[PBEsol] CuAl5, thin film exposing the (001) face, ~13 Å slab cut parallel to the {111} planes of the cubic parent structure: electron work function = 4.19 eV
[LDA] ordered SnS1.5Se0.5 (P3m1): computed maximum bandgap in the neighbourhood of the Fermi energy = 0.384 eV, computed gap between the highest occupied and lowest unoccupied levels = 0.384 eV
[PBE+D3] InGaSSe (P3m1), neutral Se vacancy (next to 3 Ga), 32-atom cell: computed maximum bandgap in the neighbourhood of the Fermi energy = 0.437 eV, computed gap between the highest occupied and lowest unoccupied levels = 0.437 eV
[vdW-DF] Zr4VC5 (R-3m), B substituting for C (site 2 of 3), 6.67% B: electronic DOS in a window of about ±0.4 eV centered on the Fermi energy = 0.320 states/eV per atom
[PBE] Ru (Fm-3m), Pt substituting for Ru, 1 in 27: substitutional energy = -0.33 eV
[PBEsol] rock-salt CaTe (Fm-3m): lattice parameter a = 6.300 Å; vs observed: a = 6.34 Å (rock-salt, 298 K)
[PBE+D3(BJ)] Sn3Se5S (R3): electron band mass = 0.28 mₑ
[PBE] CsCl-type LiAg (Pm-3m): volume per atom = 16.0 Å³ per atom; vs observed: volume = 15.90 Å³/atom (diffraction)
[PBEsol] MoPO5 (P4/n), neutral molybdenum monovacancy (V_Mo), 28-site supercell: maximum displacement of a host atom from its unrelaxed position = 0.194 Å
[PBE0@PBE] GaAl2P3 (11-20) (P3m1), 3.9 Å thick: computed Eg = 3.53 eV
[GLLB-SC] As2PN5 (Cm): electron band mass = 0.33 mₑ
[GFN1-xTB (tight binding)] beryllium telluride (BeTe) (F-43m): volume per atom = 21.4 Å³ per atom
[PBEsol] Cs2PtH3F3 (110) (Fmm2), 12.4 Å thick: computed Eg = 2.49 eV
[r2SCAN] CoFe (Cmmm), (100) surface, 7.1 Å film: electronic DOS in a window of about ±0.2 eV centered on the Fermi energy = 0.572 states/eV per atom, degree of spin polarisation around EF = -40.80 %, largest local magnetic moment (spin contribution) = 3.180 μB
[r2SCAN] Ba2CaMoO6 (110) (Fm-3m), 9.0 Å thick (remark: doubtful: it includes the strain energy of another functional's geometry): surface energy γ = 1.05 J/m2
[SevenNet-l3i5 (machine-learned potential)] ordered Na2S0.5Se0.5 (P4/mmm): ΔEf = -1.08 eV atom⁻¹
[PBEsol] Nb2WVO8 (Cmm2) (remark: not the ground state; without LO-TO splitting): highest Γ-point phonon frequency = 736 1/cm
[RPBE] Sr3ZrTi2O9 (Cmmm) (remark: doubtful): hole effective mass (harmonic mean over directions) = 1.415 mₑ
[GLLB-SC] SnSSe (C2/m): hole effective mass (harmonic mean over directions) = 0.766 mₑ
[PBEsol] TiNb4AlC2 (P-6m2): electronic DOS in a window of about ±0.4 eV centered on the Fermi energy = 0.688 states/eV per atom
[r2SCAN] MgGa3 (P6_3/mmc), aluminum dopant on a magnesium site (Al_Mg), 1/6 substitution (remark: doubtful): c lattice constant = 4.847 Å
[PBE+D3(BJ)] PbFCl-type BaFI (100), 11.5 Å thick (remark: doubtful: it includes the strain energy of another functional's geometry): surface energy γ = 0.46 J/m2
[PBE] zinc blende TlBi (110), 5.0 Å thick: surface energy γ = 0.15 J/m2
[rev-vdW-DF2] MoSeTe (P63mc), neutral Se interstitial, 24-atom cell, from the pure elements: defect formation energy = 3.23 eV